Calculated properties

orthorhombic SnAl$_2$ intermetallic (Pnnm, No. 58); vdW-DF (remark: doubtful: it relaxed to a cell whose proportions differ from the given one's by over 8%); near-Fermi-level density of states (DOS, window half-width ≈ 0.2 eV) 0.488 states/eV per atom
tetragonal TaNbRu$_2$ intermetallic (P4/mmm, No. 123); LAK; near-Fermi-level density of states (DOS, window half-width ≈ 0.2 eV) 0.809 states/eV per atom
monoclinic CrSSe (P2/m, No. 10); TPSS (remark: doubtful); near-Fermi-level density of states (DOS, window half-width ≈ 0.2 eV) 0.589 states/eV per atom
monoclinic NiPS$_3$ (C2/m, No. 12); PBE+D3(BJ) (remark: not the ground state); near-Fermi-level density of states (DOS, window half-width ≈ 0.2 eV) 0.293 states/eV per atom; electron spin polarization in an energy window around E$_F$ -1.22 %; highest spin magnetic moment among all atomic sites 1.187 Bohr magnetons [experiment: ordered moment 1.05 μB (monoclinic layered honeycomb, for Ni, quoted from earlier experiment)]
rhombohedral MgIrP$_2$ (magnesium iridium phosphide) (R3m, No. 160), at 3 GPa; GGA-PBE; near-Fermi-level density of states (DOS, window half-width ≈ 0.2 eV) 0.478 states/eV per atom; average Fermi velocity 5.242 10⁵ m/s
TaWO4 (Cmmm); WC; near-Fermi-level density of states (DOS, window half-width ≈ 0.2 eV) 0.446 states/eV per atom
TlGaSeTe (P4mm); DFT-LDA; near-Fermi-level density of states (DOS, window half-width ≈ 0.2 eV) 0.428 states/eV per atom; average Fermi velocity 6.270 10⁵ m/s
trigonal Hg$_2$Sb$_2$Te$_5$ (P-3m1, No. 164), -1% biaxial strain in the (0001) plane; DFT-LDA (remark: doubtful); near-Fermi-level density of states (DOS, window half-width ≈ 0.2 eV) 0.262 states/eV per atom